First-principles data

## rhombohedral GeCrTe3 in R-3, -2% biaxial strain in the (0001) plane
PBE+D3(BJ) results
total magnetic moment per atom: 0.60 μB/atom
observed: unstrained GeCrTe3 (layered van der Waals honeycomb, R-3): saturation moment per atom 0.6 μB (single crystal, 2 K, isothermal magnetization)

## orthorhombic Co3CAs in Cmcm
DFT (PBE) results
total magnetic moment per atom: 0.00 μB/atom

## hexagonal MoVS4 in P-6m2, at 2 GPa
HSEsol results
total magnetic moment per atom: 0.17 μB/atom

## cubic PbRuO3 in Pm-3m, at 5 GPa
DFT (PBE) results
total magnetic moment per atom: 0.32 μB/atom

## cubic Co2FeCd in Fm-3m, on the lattice of Co2FeAl
revPBE results
total magnetic moment per atom: 1.27 μB/atom

## orthorhombic CoCu in Cmmm
DFT (PBEsol) results
total magnetic moment per atom: 0.80 μB/atom

## orthorhombic ScIrCo in Pnma
DFT (PBE) results
total magnetic moment per atom: 0.52 μB/atom

## monoclinic IrRh2Co3 in Cm
r2SCAN meta-GGA results
total magnetic moment per atom: 1.28 μB/atom

## orthorhombic Rb7VAs4 in Pmn2_1
DFT (PBE) results
total magnetic moment per atom: 0.00 μB/atom

## VBO3 in R-3c, on the lattice of AlBO3
HSE06 hybrid DFT results
total magnetic moment per atom: 0.40 μB/atom
observed: unstrained VBO3 (R-3c): saturation moment per atom 0.362 μB (single crystal, static magnetisation)

## rhombohedral Cr2OSe in R-3m
PBE+U results
total magnetic moment per atom: 2.00 μB/atom

## orthorhombic sodium cobalt oxide in Pmmn
LDA+U results
remark: doubtful
total magnetic moment per atom: 0.50 μB/atom

## Ti2NbVS8 in Pmmm, +1.5% shear strain between [010] and [100]
DFT (PBE) results
total magnetic moment per atom: 0.09 μB/atom

## BiMnO3 in R3
DFT (PBE) results
remark: not the ground state; doubtful: the cells may differ in a second way, such as a distortion that only some of them made, so their differences needn't come from the stated change
total magnetic moment per atom: 0.20 μB/atom
observed: BiMnO3 (monoclinic distorted perovskite, C2/c): saturation moment per atom 0.72 μB (ceramic, 5 K, magnetometry)

## orthorhombic MgFeF4 in Cmmm
PBE+U results
total magnetic moment per atom: 0.67 μB/atom

## B2 NiMn in Pm-3m
DFT-LDA results
total magnetic moment per atom: 2.05 μB/atom

## orthorhombic manganous sulfide in Cmc2_1, +1% uniaxial strain along [001], other dimensions held
DFT (PBEsol) results
total magnetic moment per atom: 0.00 μB/atom

## tetragonal TiNbO4 in I-4m2
DFT (PBE) results
total magnetic moment per atom: 0.11 μB/atom

## trigonal MnHg4O5 in P3m1
r2SCAN meta-GGA results
total magnetic moment per atom: 0.00 μB/atom

## rhombohedral Hf2ZrCr2N5 in R3m
DFT-LDA results
total magnetic moment per atom: 0.43 μB/atom

## Co3Ni3Cu2 in Pmm2, +2% biaxial strain in the (100) plane
DFT (PBEsol) results
total magnetic moment per atom: 0.82 μB/atom

## CoTiF6 in Fm-3m
HSE06 hybrid DFT results
remark: not the ground state
total magnetic moment per atom: 0.38 μB/atom

## VNBr in Cmmm, at 6 GPa
DFT (PBEsol) results
total magnetic moment per atom: 0.16 μB/atom

## hexagonal diiron silicide in P6_3/mmc, at 6 GPa
DFT (PBEsol) results
total magnetic moment per atom: 1.00 μB/atom